Simulation summary

ScMnCl5 (space group No. 15) (up-down-up-down spin configuration) was studied in PBEsol, where its largest spin moment on one atom equals 4.078 μB and its energy relative to the parallel start equals -5.099 meV per Mn atom.
BaCaMg4P4 (space group No. 65) was studied in LAK (remark: doubtful: it includes the strain energy of another functional's geometry), where its energy of formation equals -0.9 eV per atom.
Within HSE06, Hf2NiSi2 (space group No. 12) is found to have a calculated band gap of 0.0 eV.
BiSb3S2Se2Te2 (space group No. 8) was studied in r²SCAN+D3(BJ), where its energy of formation equals -0.3 eV per atom.
RaN2 (space group No. 15) (biaxially strained by -0.75% in the (010) plane) was studied in r2SCAN, where its volume equals 20 Å³ per atom.
Within PBEsol, BaCaPt (space group No. 129) is found to have an elastic constant C44 of 11.51 GPa, a Poisson's ratio (Hill average) of 0.339, a longitudinal speed of sound in a polycrystal of 2.856 km/s, a transverse speed of sound in a polycrystal of 1.409 km/s and an elastic Debye temperature of 151.8 K.
Within r2SCAN, TcPdO4 (space group No. 14) (biaxially strained by -1.5% in the (001) plane) is found to have a longest distance from O to its first shell of neighbours of 2.081 Å and a strain normal to the (001) plane of 1.338 %.
Au2CdGeSe3Te (space group No. 8) was studied in HSE06, where its calculated smallest direct gap equals 0.363 eV.
Within rVV10, SrMnBi2 (space group No. 119) (under 1.5 GPa pressure) is found to have a net moment of 0.0 μB per atom.
TiPdSi (space group No. 62) was studied in optB88-vdW, where its energy of formation equals -0.8 eV per atom.
Sr2HfRuO6 (space group No. 12) (under 10 GPa pressure) was studied in vdW-DF2, where its net moment equals 0.2 μB per atom.
Within SevenNet-0+D3(BJ) (machine-learned potential), BaPbCl (space group No. 166) (remark: without LO-TO splitting) is found to have a top optical phonon of 143 cm⁻¹.
Within r²SCAN+D3(BJ), C10H12N2 (space group Cc) (at 2 GPa) is found to have a change in volume of -8.469 %.
Within PBEsol, Cd3Zn2Se3Te2 (space group No. 8) is found to have a volume of 28 Å³ per atom.
Within r²SCAN+D3(BJ), C3S8 (space group No. 2) is found to have an energy of formation of 0.1 eV per atom.
Within PBEsol, CuY (space group Pm-3m) (remark: without LO-TO splitting) is found to have a top optical phonon of 147 cm⁻¹.
B1 PuSb (biaxially strained by +0.75% in the (001) plane) was studied in PBEsol+SOC, where its net moment equals 2.3 μB per atom. Measurements on unstrained PuSb (Fm-3m) find a saturation moment per atom of 0.34 μB (single crystal, 5 K, SQUID magnetization).
Within r2SCAN, MgHg2ZnTe4 (space group P-4m2) (+1% uniaxial strain along [001], other dimensions held) is found to have a calculated smallest direct gap of 0.704 eV.
tetragonal MoGe2 was studied in LDA, where its bulk modulus equals 184 GPa.
Within r2SCAN, CrRh5 (space group No. 123) is found to have a lattice constant a of 2.669 Å, a lattice constant c of 11.27 Å, a density of 11.72 g/cm³, a mean distance to the nearest neighbour of 2.617 Å, a shortest distance from Cr to its first shell of neighbours of 2.565 Å and a longest distance from Cr to its first shell of neighbours of 2.669 Å.
Within HSE06+BSE, CaWO4 (space group I41/a) is found to have a binding energy of the lowest direct exciton of 1.419 eV, an energy of the lowest bright exciton of 4.481 eV, a reflectance at 589 nm of 11.96 % and a refractive index at 589 nm of 2.058. In experiments on CaWO4 (I41/a), the refractive index is 1.92 (tetragonal, anisotropic).
Pd5Al (space group No. 59) was studied in HSE06, where its volume equals 15 Å³ per atom.
Ag2AsF8 (space group C2/m) (on the lattice of Ag2SbF8) was studied in LDA, where its density of states within about 0.4 eV of the Fermi level equals 0.274 states/eV per atom.
Within PBEsol+U, TiRuO3 (space group No. 166) is found to have a density of states within about 0.2 eV of the Fermi level of 0.548 states/eV per atom and a largest spin moment on one atom of 0.000 μB.
Within PBEsol, Ag3Ge (space group No. 59) is found to have a reflectance at 589 nm of 65.14 %, a refractive index at 589 nm of 3.055, an extinction coefficient at 589 nm of 4.314, a refractive index at 193 nm of 1.034 and an extinction coefficient at 193 nm of 1.662.
ZrRuSi (space group No. 62) (+1.2% uniaxial deformation along [001]) was studied in PBEsol, where its volume equals 16 Å³ per atom. When unstrained ZrRuSi (P-62m) is measured, the volume is 15.78 Å³/atom (diffraction).
Within r2SCAN, Zr3In2S6 (space group No. 12) is found to have a lattice constant a of 6.291 Å, a lattice constant b of 10.89 Å, a lattice constant c of 7.939 Å, a density of 4.402 g/cm³, a mean distance to the nearest neighbour of 2.680 Å and a β of the conventional cell of 105.3 °.
Within PBEsol, In2AlBN4 (space group No. 160) is found to have a calculated smallest direct gap of 0.545 eV.
Within PBEsol, SrCaMg2Zn2Ge4 (space group No. 21) (+2% strain along [001], no Poisson relaxation) (remark: doubtful) is found to have a density of states within about 0.2 eV of the Fermi level of 0.339 states/eV per atom.
InTi4NiSe8 (space group No. 216) was studied in r2SCAN (remark: doubtful), where its lowest optical phonon at the zone centre (negative if imaginary) equals -70.42 cm⁻¹.
Within TASK, SiGe (space group No. 187) (biaxially strained by -0.75% in the (10-10) plane) is found to have a hole mass (harmonic mean over directions) of 0.204 m_e.
Within optB88-vdW, Hf3GeO (space group No. 63) is found to have a density of states within about 0.2 eV of the Fermi level of 0.302 states/eV per atom.